Within DFT-HSE06, Cs2HgZn2Se4 in C2/m is found to have a calculated E_gap of 1.69 eV.
Y3Cu2In in P4/mmm was studied in DFT-r2SCAN, where its average partial charge on yttrium by Bader partitioning equals 1.49 e, its average partial charge on copper by Bader partitioning equals -1.56 e and its average partial charge on indium by Bader partitioning equals -1.35 e.
Within DFT-r2SCAN, the 151Eu Mössbauer spectrum of EuMgCd in P-62m is found to have a chemical isomer shift of europium with respect to EuF3 of -8.3 mm/s, a Mössbauer quadrupole coupling of europium of 3.74 mm/s, a Eu-site Vzz of 2.98 ×10²¹ V/m² and a Eu-site field-gradient asymmetry parameter of 0.59.
SiO2 in P1 was studied in DFT-HSE06, where its calculated direct band gap equals 7.54 eV and its calculated fundamental gap including spin–orbit effects equals 7.54 eV. In experiments on SiO2 (P42/mnm), the optical gap is 8.75 eV (single crystal, 290 K, optical absorption threshold). In experiments on SiO2 (phase not stated), the band gap is 9.0 eV (indirect).
Tl3BrF2 in P2_1/m was studied in r²SCAN+rVV10, where its mh* (18° from c*) equals 1.1 m0, its mh* along b equals 1.7 m0 and its hole band mass in a direction inclined at 18° to [100] equals 2.3 m0.
Within DFT-r2SCAN, MgTiWO6 in P-31c is found to have an in-plane (ab) electron effective mass of 4.6 m0 and a me*[001] of 13 m0.
BaAlGeF in P4/nmm was studied in DFT-r2SCAN, where its germanium 4p occupation number per atom equals 3.4, its occupied Ge 4p band centre relative to EF equals -2.27 eV, its fluorine 2p occupation number per atom equals 5.7 and its occupied F 2p band centre relative to EF equals -6.05 eV.
C10H10N4O3 in C2 was studied in r²SCAN+rVV10, where its ΔHf equals -0.21 eV per atom.